{"formula": "UCo4Sn", "sg": "F-43m", "case": "+1.5% uniaxial strain along [111]", "xc": "r2SCAN", "atomic volume [Å³/atom]": 13.7}
{"formula": "tetragonal MoIrRu3Ni3", "sg": "P-4m2", "xc": "LDA", "atomic volume [Å³/atom]": 12.3}
{"formula": "orthorhombic AgNaTa2O6", "sg": "Amm2", "xc": "PBEsol", "atomic volume [Å³/atom]": 12.3}
{"formula": "hexagonal YNaO2", "sg": "P63/mmc", "xc": "LDA", "atomic volume [Å³/atom]": 16.3, "experimental value": "YNaO2 (C2/c): volume = 13.62 Å³/atom (diffraction)"}
{"formula": "monoclinic Hf2PtS2Se4", "sg": "Cm", "xc": "MACE-MPA-0+D3(BJ) (machine-learned potential)", "atomic volume [Å³/atom]": 22.3}
{"formula": "trigonal W3Se2Te4", "sg": "P3m1", "case": "-0.8% [1-100] uniaxial strain", "xc": "r2SCAN+rVV10", "atomic volume [Å³/atom]": 24.6}
{"formula": "rhombohedral ScIn3S6", "sg": "R-3", "case": "-0.5% equibiaxial strain in (10-10)", "xc": "PET-OMat-S (machine-learned potential)", "atomic volume [Å³/atom]": 22.4}
{"formula": "Ta6W5Nb", "sg": "Immm", "case": "-1% biaxial strain in the (001) plane", "xc": "r2SCAN", "atomic volume [Å³/atom]": 16.8}
{"formula": "hexagonal CaAgBi", "sg": "P63mc", "xc": "HSE06", "atomic volume [Å³/atom]": 26.8}
{"formula": "hexagonal V4ZnC2As", "sg": "P-6m2", "case": "-0.75% [11-20] uniaxial strain", "xc": "HSE12s", "atomic volume [Å³/atom]": 11.5}
{"formula": "Na4Si3Ge", "sg": "Pmm2", "case": "+0.5% biaxial strain in the (010) plane", "xc": "PET-OMAD-S (machine-learned potential)", "atomic volume [Å³/atom]": 23.7}
{"formula": "hexagonal W3N", "sg": "P6322", "xc": "PET-MAD-S 1.6 (machine-learned potential)", "atomic volume [Å³/atom]": 13.2}
{"formula": "Mg2TaPt4Si3", "sg": "P-4m2", "xc": "r2SCAN", "atomic volume [Å³/atom]": 16.9}
{"formula": "orthorhombic MgCd2SSe2", "sg": "Imm2", "xc": "TPSS", "atomic volume [Å³/atom]": 27.4}
{"formula": "cubic LiNi3C", "sg": "Pm-3m", "xc": "SevenNet-l3i5 (machine-learned potential)", "atomic volume [Å³/atom]": 10.6}
{"formula": "orthorhombic Rb4O8ICl3", "sg": "Imm2", "case": "-1% [010] uniaxial strain", "xc": "r2SCAN", "atomic volume [Å³/atom]": 20.4}